Computed values

crystal; symmetry; system; functional; remark; result; observed
tetragonal ScRhIr2; P4/mmm; -; HSE06; -; formation energy -0.7 eV/atom; -
α′-Ga2S3; Cc; uniaxial ε_[010] = -1.5%, ε⊥ = 0; M11; -; calculated smallest direct gap 7.853 eV; unstrained Ga2S3 (Cc): band gap = 3.2 eV
hexagonal ScRuGa; P-62m; -; HISS; -; volume 16 Å³/atom; -
orthorhombic CsRbLi4BiSb; Pmm2; external pressure of 8 GPa; PET-OMat-S (machine-learned potential); -; lowest optical phonon at the zone centre (negative if imaginary) 52.31 cm⁻¹; -
NaSi; P3m1; -; HSE06+D3(BJ); doubtful: it includes the strain energy of another functional's geometry; formation energy 0.0 eV/atom; -
tetragonal ordered Hf0.5Zr1.5Pd3Ag; I4mm; -; r2SCAN; -; formation energy -0.7 eV/atom; -
tetragonal YNi2Si2; I4/mmm; +2% (110) biaxial strain; LDA; -; calculated band gap 0.0 eV; -
Cu5InGe; P4/mmm; -; r2SCAN; -; density of states within about 0.2 eV of the Fermi level 0.331 states/eV per atom; -
BaSr2CaSe4; Cmmm; -1.5% biaxial strain in the (010) plane; r2SCAN; -; static dielectric constant 11; -
hexagonal SrMg3Cd2; P6/mmm; -; PBEsol; -; "Poisson's ratio (Hill average) 0.278; longitudinal speed of sound in a polycrystal 3.883 km/s; transverse speed of sound in a polycrystal 2.155 km/s; elastic Debye temperature 242.9 K"; -
monoclinic ordered MoS1.75Se0.25; Cm; -; GFN1-xTB (tight binding); doubtful: it relaxed to a cell whose proportions differ from the given one's by over 8%; hole mass (harmonic mean over directions) 1.214 m_e; -
Hf2GeS4Se2; Cm; -1.5% uniaxial strain along [010], other dimensions held; r2SCAN+rVV10; -; calculated band gap 0.4 eV; -
monoclinic ordered Al0.2Ga0.8Sb0.4As0.6; Cm; -; PBEsol; -; volume 25 Å³/atom; -
cubic MnCoPtAl; F-43m; -; r2SCAN; -; "lattice constant a 5.959 Å; density 10.54 g/cm³; mean distance to the nearest neighbour 2.580 Å"; -
CaAu2Se2; P-3m1; -; MACE-MPA-0 (machine-learned potential); -; "elastic constant C44 3.75 GPa; Poisson's ratio (Hill average) 0.383"; -
tetragonal ordered Sc0.5Al0.5N; P4/nmm; -; M06-SX; -; volume 10 Å³/atom; -
MgCd3S2Te2; Amm2; -; r2SCAN; -; formation energy -0.8 eV/atom; -
BaMg2Ge2; I4/mmm; on the lattice of BaMg2Au2; r2SCAN; -; "mean distance to the nearest neighbour 2.931 Å; mean distance from the Ge site to its 5 nearest neighbours 2.830 Å"; -
B3N2Sb; P-4m2; -; PBEsol; -; lowest optical phonon at the zone centre (negative if imaginary) -170.0 cm⁻¹; -
tetragonal ScAlPAs; P-4m2; -; PET-OMAD-S (machine-learned potential); -; lowest optical phonon at the zone centre (negative if imaginary) 21.31 cm⁻¹; -
monoclinic TiSn2Se6; C2/m; -; optB88-vdW; -; density of states within about 0.2 eV of the Fermi level 0.326 states/eV per atom; -
rhombohedral ordered In0.6Ga0.4P0.8Sb0.2; R3m; +1.6% (0001) biaxial strain, out-of-plane dimension fixed; r2SCAN; without LO-TO splitting; highest zone-center phonon frequency 350 cm-1; -
ScBr2Cl; P1; -; r2SCAN+D3(BJ); -; formation energy -2.3 eV/atom; -
Mo2TiC3; I4/mmm; -; PET-OMAD-S (machine-learned potential); -; "shear modulus (Hill average) 151.4 GPa; Young's modulus (Hill average) 387.7 GPa; elastic constant C11 495.4 GPa; elastic constant C12 255.7 GPa; elastic constant C13 141.5 GPa; elastic constant C33 583.4 GPa"; -
trigonal Zr2TiS2Se4; P3m1; -; rVV10; -; lowest optical phonon at the zone centre (negative if imaginary) 22.73 cm⁻¹; -
RbKMgH4; I4mm; -; r2SCAN; without LO-TO splitting; highest zone-center phonon frequency 1105 cm-1; -
Li3Sc3Ag3Al2Ga; Imm2; +0.5% biaxial strain in the (001) plane; r2SCAN; -; "energy relative to the unstrained cell 0.294 meV/atom; mean in-plane stress, positive in tension 0.557 GPa"; -
CaRh2GaGe; I4mm; -; optB86b-vdW; -; volume 18 Å³/atom; -
rhombohedral HfSn2S6; R-3; -; PET-OMAD-S+D3(BJ) (machine-learned potential); -; lowest optical phonon at the zone centre (negative if imaginary) 52.51 cm⁻¹; -
tetragonal ordered Mg0.25Cd0.25Zn0.5Te; P-42m; -; HSE06; -; calculated band gap 2.1 eV; -
monoclinic Sr2P2O7; C2/m; -; MACE-MPA-0 (machine-learned potential); -; volume 15 Å³/atom; Sr2P2O7 (Pna21): volume = 14.42 Å³/atom (diffraction)
orthorhombic HfSn3O8; C222; -; r2SCAN; -; volume 14 Å³/atom; -